ordered W0.5Mo0.5Te2 (space group Cm, No. 8), free-standing 2D crystal, 1 layer thick by rVV10 → cleaving energy 0.44 J/m²
TiMoN (space group I41md, No. 109), (110) surface, slab thickness = 5.9 Å by PET-OMat-S (machine-learned potential) → surface formation energy 2.41 J/m²
CoNi2Si6 (space group Immm, No. 71) by PBEsol → mean density of states in a window of roughly ±0.2 eV centred on EF 0.145 states/eV per atom
MoSe2, V substituting for Mo in a sheet, 25% V by PBEsol (remark: doubtful: the moment doesn't fit the electron count, so bands are partly filled on this k-mesh) → calculated maximum bandgap in the neighbourhood of the Fermi energy 1.230 eV, calculated energy of the lowest unoccupied state relative to the highest occupied state 0.000 eV
trisilver tetroxide (space group P21/c, No. 14) by SCAN (remark: doubtful) → mean density of states in a window of roughly ±0.4 eV centred on EF 0.391 states/eV per atom
CuPt-type GaAs0.5Sb0.5, (11-20) surface, slab thickness = 8.5 Å by revPBE → electron affinity 3.62 eV
Zr3SiC4 (space group P63mc, No. 186) by PBE (remark: doubtful: the cell and its end members may not have kept one structure) → E_mix (ref. SiC and ZrC, both P63mc) 252.2 meV per atom
Al3SbP2 (space group Cc, No. 9), neutral Sb vacancy, pure-element reservoirs, 36-atom supercell by PBE (remark: doubtful) → defect formation enthalpy ΔHf 3.23 eV
anhydrous lithium hydroxide (space group P4/nmm, No. 129), free-standing 2D crystal, 1 layer thick by rev-vdW-DF2 → electron affinity 1.58 eV
GaAlS3 (space group Cm, No. 8) by PBE (remark: doubtful: it includes the strain energy of another functional's geometry) → heat of formation -0.78 eV per atom
Chevrel-phase BaMo6S8, neutral Mo vacancy, pure-element reservoirs, 30-atom supercell by PET-OMAD-S (machine-learned potential) → defect formation enthalpy ΔHf 2.99 eV
Fe4Ni (space group C2/m) by PBEsol → volume per atom 11.1 Å3/atom
Si6SnC5 (space group P31m, No. 157) by PBEsol → directionally averaged hole effective mass (harmonic mean) 0.605 m0, Hill-averaged shear modulus GH 112.0 GPa, Young's modulus E in the Hill approximation 271.6 GPa, frequency of the highest optical mode at Γ in the computed cell 924.5 cm^-1, E_mix (ref. SiSn and SiC, both P-6m2) 191.7 meV per atom, polycrystalline Poisson's ratio ν (Hill average) 0.212
AlIn2BN4 (space group Cm) by GW (G₀W₀@PBE) → calculated band-gap energy 1.17 eV
Ga (space group Cmce), (010) surface, 11.5 Å film by PBE → E_vac − EF 4.44 eV [observed: Ga (Cmce): work function = 4.2 eV]
TaMoSe4, free-standing 2D crystal by WC (remark: doubtful) → mean density of states in a window of roughly ±0.4 eV centred on EF 0.518 states/eV per atom